Calculated properties

Formula  Space group  System  Theory  Result  observed
YMnO3  P63cm  -  r²SCAN  net magnetization 0.27 Bohr magnetons per atom  YMnO3 (hexagonal, P63cm): saturation moment per atom 0.04 μB (in a saturating field, average per Mn over oxygen-deficient strained film on Al2O3 with coexisting ferromagnetic and antiferromagnetic regions, SQUID magnetometry)
chalcopyrite CuAlS2  I-42d  -  PBE+D3  K$_0$ 89 GPa  bulk modulus 94 GPa (chalcopyrite)
D022 VAl$_3$  #139  -  BLYP  net magnetization 0.00 Bohr magnetons per atom  -
NaGe3P3  Pmc21  -  r²SCAN  ΔE$_f$ -0.22 eV/atom  -
antifluorite Mg2Ge  Fm-3m  on the r2SCAN structure  HLE17  calculated direct gap E$_g$^dir 1.49 eV  smallest direct gap 1.64 eV
B2 TiOs  #221  -  SCAN  cell volume per atom 14.4 Å^3/atom  volume 14.61 Å³/atom (diffraction)
orthorhombic Cs$_2$HgSn$_3$S$_8$  #19  -  HSE06, corrected for spin-orbit coupling  calculated band gap 2.91 eV  band gap 2.72 eV (orthorhombic)
AlB2-type TiB2  P6/mmm  -  optB88-vdW  C$_{33}$ 441 GPa; C$_{44}$ 250 GPa; C$_{66}$ 284 GPa  C33 440 GPa (hexagonal, single crystal, 298 K), C44 250 GPa (single crystal), C66 299 GPa (single crystal, 300 K, rectangular parallelepiped resonance)
cementite (Fe$_3$C)  -  -  revTPSS  cell volume per atom 9.2 Å^3/atom  volume 9.66 Å³/atom (4 K, diffraction)
cubic K$_4$Si$_{23}$  #223  -  HSEsol  a 10.227 Å  a = 10.275 Å (clathrate I)
CePt2  Fd-3m  -  r²SCAN  a 7.761 Å  a = 7.73 Å (MgCu2 type (C15), X-ray diffraction)
gamma′-Ni$_3$Al  #221  -  optB88-vdW  ΔE$_f$ -0.44 eV/atom  formation enthalpy -153.1 kJ/mol (cubic, 298 K)
orthorhombic InVO$_4$  #63  -  BEEF-vdW  ΔE$_f$ -2.07 eV/atom  -
hexagonal Sc$_5$Ge$_3$  #193  -  B3LYP  ΔE$_f$ -0.86 eV/atom  -
tolbachite (CuCl$_2$)  #12  -  r²SCAN  energy required to separate the solid into free neutral atoms 2.92 eV/atom  cohesive energy 2.85 eV per atom (heats of formation)
orthorhombic bixbyite Mn$_2$O$_3$  -  -  LDA  ΔE$_f$ -1.77 eV/atom  formation enthalpy -958 kJ/mol (orthorhombic)